First-principles data

At the DFT-PBE level, orthorhombic NaNS2 (Imm2, No. 44) shows a volume per atom of 25.2 Å^3/atom.
At the DFT-r2SCAN level, monoclinic AlGaHfMoO8 (Cm, No. 8) (ε_biax = +2.4% in the (010) plane) shows a volume per atom of 12.6 Å^3/atom.
At the SevenNet-0 (machine-learned potential) level, Zn4SSeTe2 (Pm) shows a volume per atom of 25.7 Å^3/atom.
According to EAM (force field), C14 Laves phase TiFe2 (P63/mmc) (-0.8% biaxial strain in the (0001) plane) has a volume per atom of 13.1 Å^3/atom. As measured, unstrained TiFe2 (P63/mmc) has a volume of 13.00 Å³/atom (diffraction).
At the DFT-PBE level, trigonal ordered Sc0.5In0.5N (P3m1, No. 156) shows a volume per atom of 15.3 Å^3/atom.
At the DFT-PBE level, hexagonal CsSn2AsBr2 (P-6m2, No. 187) shows a volume per atom of 34.6 Å^3/atom.
According to DFT-PBE, trigonal PbGe2Se3 (P-3m1, No. 164) (ε_biax = -0.8% in the (0001) plane) has a volume per atom of 24.8 Å^3/atom.
At the GFN1-xTB (tight binding) level, monoclinic ordered Si0.5Sn0.5 (C2/c, No. 15) (ε_biax = -0.5% in the (001) plane) shows a volume per atom of 26.6 Å^3/atom.
At the DFT-PBEsol level, orthorhombic Ta2O5 (Cmmm, No. 65) (+1.5% [010] uniaxial strain) shows a volume per atom of 13.9 Å^3/atom. Measurements on unstrained Ta2O5 (Pmmm) find a volume of 12.73 Å³/atom (diffraction).
At the DFT-PBE level, Ti6PtNi6Ga16 (Fm-3m) shows a volume per atom of 14.7 Å^3/atom.
At the PET-OMAD-S (machine-learned potential) level, α-Cr shows a volume per atom of 11.1 Å^3/atom. Experimentally, Cr (Im-3m) has a volume of 11.99 Å³/atom (diffraction).
At the DFT (LDA) level, monoclinic HfPtSe4 (C2/m, No. 12) shows a volume per atom of 21.6 Å^3/atom.
According to DFT-PBE, orthorhombic Ho2SmFe2Ga7 (Amm2, No. 38) has a volume per atom of 19.0 Å^3/atom.
According to PET-OMAD-S (machine-learned potential), InSb (Immm) (-1.5% biaxial strain in the (100) plane) has a volume per atom of 26.2 Å^3/atom. When unstrained InSb (F-43m) is measured, the volume is 34.12 Å³/atom (diffraction).
According to SevenNet-l3i5 (machine-learned potential), monoclinic LaYTa2O8 (C2, No. 5) (ε_biax = -0.8% in the (100) plane) has a volume per atom of 13.2 Å^3/atom.
According to PET-OMat-S (machine-learned potential), cubic Ni2CuSn (Pm-3m, No. 221) has a volume per atom of 13.4 Å^3/atom. Experimentally, Ni2CuSn (Fm-3m) has a volume of 13.05 Å³/atom (diffraction).